Computed values

Sr2Co(BO3)2 (C2/m); GW (G0W0@r2SCAN); calculated Eg 4.46 eV; vs experimental value: band gap = 3.5 eV (powder, UV-vis diffuse reflectance)
IrSbS (Pca21); HSE06 hybrid DFT; calculated Eg 1.82 eV
Rb3SbSe4 (Pnma); HSE06 hybrid DFT; calculated Eg 2.38 eV
AlLaO6Te (P-31c); HSE06 hybrid DFT; calculated Eg 5.63 eV
LiTlMgF6 (P42nm); HSE06 hybrid DFT; calculated Eg 5.42 eV
MgAl2S4 (Fd-3m); HSE06 hybrid DFT; calculated Eg 3.49 eV; vs experimental value: MgAl2S4 (Pnma): band gap = 4.14 eV (single crystal, 300 K, optical energy gap)
Mg5Sn6Y (C2/m); r2SCAN meta-GGA; calculated Eg 0.00 eV
O12P3Ti2V (R-3c); r2SCAN+U; calculated Eg 0.22 eV
CuF6Tl2Zn (I4/mmm); r2SCAN meta-GGA; calculated Eg 1.64 eV
FeO10Pa4 (I4/m); HSE06 hybrid DFT; calculated Eg 0.00 eV
La2PuRb3S6 (C2/m); HSE06 hybrid DFT; calculated Eg 2.63 eV
Ca2Ga7Pd (P-4m2); r2SCAN meta-GGA; calculated Eg 0.00 eV
AuNaTe3U (Cmcm); r2SCAN+rVV10; calculated Eg 0.50 eV
L10 manganese aluminum; r2SCAN meta-GGA; calculated Eg 0.00 eV
RuZn (P4/nmm); r2SCAN meta-GGA; calculated Eg 0.00 eV
Ba2MgPt2 (Immm); r2SCAN meta-GGA; calculated Eg 0.00 eV
K3SnF7 (Cm); r2SCAN meta-GGA; calculated Eg 5.18 eV
CeMgPdSi2 (I-4m2); HSE06 hybrid DFT; calculated Eg 0.00 eV
Li3O6SbZn2 (C2/m); HSE06 hybrid DFT; calculated Eg 4.55 eV
Cl6HgRb2Sr (P2_1/c); r2SCAN+rVV10; calculated Eg 3.45 eV
B2N4Sr3 (Pm-3m); HSE06 hybrid DFT; calculated Eg 3.03 eV
La2Ti2O7 (Cmc21); GW (G0W0@r2SCAN); calculated Eg 4.79 eV; vs experimental value: La2Ti2O7 (P21): optical gap = 4.05 eV (from a Tauc plot, at an unstated temperature, by diffuse reflectance, on a powder)
Br2F2Ta (Immm); HSE06 hybrid DFT; calculated Eg 3.05 eV
Sr3Al4Si2 (C2/m); r2SCAN meta-GGA; calculated Eg 0.00 eV